Task: estimate the Slack's formula on r2SCAN+rVV10's elastic constants result for beryllium fluoride [P1, triclinic].
Answer: phonon thermal conductivity at T = 300 K (Slack model) 2.5 W/m·K

Task: estimate the r2SCAN+rVV10 result for HgScI5 [I-4].
Answer: electron band mass 1.32 m0

Q: What does r2SCAN+rVV10 give for barium metaniobate [Pbcn, orthorhombic]?
A: The calculated VBM–CBM gap is 4.11 eV.
As measured, BaNb2O6 (C2221) has a band gap of 3.77 eV (powder, diffuse reflectance).

Task: estimate the DFT (r2SCAN) result for KCO [I4/mmm, tetragonal].
Answer: calculated density 2.30 g/cm^3, signed distance to the hull of all other phases (positive above) 357 meV/atom and E<sub>coh</sub> per atom 4.70 eV/atom

Q: What does r2SCAN with the coupling to phonons give for Cu3Au-type Pt<sub>3</sub>Pb?
A: The linear specific heat coefficient at the r2SCAN level is 3.57 mJ/(mol K²).

Task: estimate the DFT (r2SCAN) result for TiPtAl [P63/mmc].
Answer: mean atomic volume 15.3 Å3/atom

Task: estimate the DFT-PBEsol result for Pd<sub>2</sub>AgCd [I4/mmm, tetragonal].
Answer: mean atomic volume 16.0 Å3/atom

Q: What does r2SCAN+rVV10 give for AgBiHgI<sub>6</sub> [P312, trigonal]?
A: The mean atomic volume is 37.2 Å3/atom.

Task: estimate the r2SCAN+rVV10 result for aragonite-type lanthanum borate.
Answer: calculated E<sub>g</sub>^dir 5.35 eV

Task: estimate the r2SCAN+rVV10 result for Ca<sub>2</sub>SnS<sub>4</sub> [Cmmm, orthorhombic].
Answer: pressure coefficient of the mean refractive index 13.10 10⁻³ per GPa, maximum stress-optic coefficient 6.8 per TPa and max. AOFM for longitudinal acoustic waves 9.50 10⁻¹⁵ s³/kg

Task: estimate the DFT-PBEsol result for Li2Au2Sn [R-3m].
Answer: net magnetization 0.00 μB/atom

Q: What does hybrid DFT (HSE06) give for lead tellurite [P2<sub>1</sub>/m, monoclinic]?
A: The calculated E<sub>g</sub>^dir is 3.20 eV.

Task: estimate the hybrid DFT (HSE06) result for BaNd<sub>3</sub>ON<sub>3</sub> [P4/mmm, tetragonal] (remark: 4f levels left out).
Answer: calculated VBM–CBM gap 0.52 eV

Q: What does r2SCAN+rVV10 give for K<sub>5</sub>Pd<sub>2</sub>As<sub>2</sub> [Cmcm, orthorhombic]?
A: The charge-current spin polarization P<sub>j</sub> (majority spin positive) is 0.0 %, the rms group velocity of electrons at the Fermi energy is 2.66 10⁵ m/s, the ω<sub>p</sub>,min over all directions is 0.34 eV, the ρ × λ is 69.9 10⁻¹⁶ Ω m², the ρ<sub>0λ</sub> along the optimal transport axis is 27.9 10⁻¹⁶ Ω m² and the highest ρλ among the transport axes is 778.0 10⁻¹⁶ Ω m².

Task: estimate the DFT (r2SCAN) result for Ca<sub>2</sub>TiGeN<sub>4</sub> [I-4, tetragonal].
Answer: mean atomic volume 13.9 Å3/atom

Q: What does r2SCAN, for the best-conducting or the mean polarisation give for YMgPdSn [F-43m, cubic]?
A: The ħω_p of the lowest plasmon (most conductive polarisation or polarisation average) is 13.04 eV.